First-principles data

Compound	Space group	Functional	Remark	Average volume per atom [Å3/atom]	experimental value
orthorhombic intermetallic YbPdZn	Pnma	PET-OMat-S (machine-learned potential)	doubtful: it relaxed to a cell whose proportions differ from the given one's by over 8%	19.1	-
monoclinic rubidium mercury bromide (RbHgBr₃)	C2/m	DFT-PBEsol	-	36.1	-
trigonal K₃H₂F	P3̄m1	DFT-HSE06	-	21.4	-
ZrGeO4	P21/c	SevenNet-l3i5 (machine-learned potential)	-	11.4	ZrGeO4 (I41/a): volume = 10.41 Å³/atom (diffraction)
BaCaMg4Au6	I4/mmm	DFT-HSE06	-	21.0	-
triclinic intermetallic VCrRu₁₀	P1	DFT-r2SCAN	-	13.4	-
GaAl2P3	Cc	DFT-r2SCAN	-	20.4	-
tetragonal intermetallic Ti₅PtZn₂	I4/mmm	DFT-PBEsol	-	15.2	-
Pd5AgZn4	P4/mmm	MACE-MPA-0 (machine-learned potential)	-	14.9	-
monoclinic intermetallic Y₄CoPd	C2/c	MACE-MPA-0 (machine-learned potential)	-	25.4	-
monoclinic BiSBr	P2₁/m	r²SCAN+D3(BJ)	-	30.4	BiSBr (Pnma): volume = 26.00 Å³/atom (diffraction)
LaCoNiP2	I-4m2	DFT-PBEsol	-	15.5	-
PdPtSi	P4/nmm	DFT-r2SCAN	-	15.1	-
rhombohedral ordered Cd₀.₇₅Hg₀.₂₅S₀.₅Se₀.₅	R3m	DFT-PBEsol	-	26.5	-
orthorhombic intermetallic AuAl	Pnma	DFT-r2SCAN	-	17.2	-
orthorhombic calcium tin oxide (Ca₂SnO₄)	Pbam	DFT-PBEsol	-	13.0	volume = 13.02 Å³/atom (diffraction)
orthorhombic lanthanum platinum silicide (LaPtSi₂)	Cmcm	DFT-HSE06	-	19.5	-
Co4PtNi2	R3m	DFT-PBEsol	-	11.3	-
orthorhombic ordered Ba₀.₅Ca₀.₅MgPH	Imma	DFT-HSE06	-	19.8	-
monoclinic scandium germanide (ScGe₂)	P2₁/m	PET-MAD-S 1.6 (machine-learned potential)	-	18.4	-
orthorhombic InZn₂SiAs₄	Fmm2	DFT-PBEsol	-	23.0	-
monoclinic ordered Ga₀.₅Al₀.₂₅In₀.₂₅Te₀.₂₅Se₀.₂₅S₀.₅	Cm	rev-vdW-DF2	-	26.0	-
IrCo7	R-3m	SevenNet-0 (machine-learned potential)	-	11.6	-
tetragonal ordered NiZr₀.₈₇₅Ti₀.₁₂₅	I4/mmm	DFT-PBEsol	-	15.6	-